Simulation summary

NbVC2 [P-6m2] / PBE / volume: 12 Å³/atom
wurtzite CdSe [P63mc], -1.5% uniaxial strain along [0001] / PBE+D3 / volume: 28 Å³/atom [measured: unstrained CdSe (P63mc): volume 28.05 Å³/atom (diffraction)]
Ni3Mn [P4/mmm], +1.6% strain applied along the [001] axis / PET-OMat-S (machine-learned potential) / volume: 11 Å³/atom [measured: unstrained Ni3Mn (Pm-3m): volume 11.60 Å³/atom (diffraction)]
TiMoSe4 [P-6m2], -0.75% uniaxial strain along [0001] / GFN1-xTB (tight binding) (remark: doubtful: it relaxed to a cell whose proportions differ from the given one's by over 8%) / volume: 20 Å³/atom
AuCu3-type Pd3Mg / r²SCAN+rVV10 / volume: 15 Å³/atom
In2AlN3 [Cmc21], -0.8% biaxial strain in the (100) plane / PET-OMat-S (machine-learned potential) / volume: 14 Å³/atom
Sr2ZrTiO6 [Fm-3m], -1% biaxial strain in the (111) plane / r2SCAN / volume: 13 Å³/atom
AlB2-type tantalum diboride [P6/mmm] / PBE / volume: 9 Å³/atom [measured: volume 8.81 Å³/atom (diffraction)]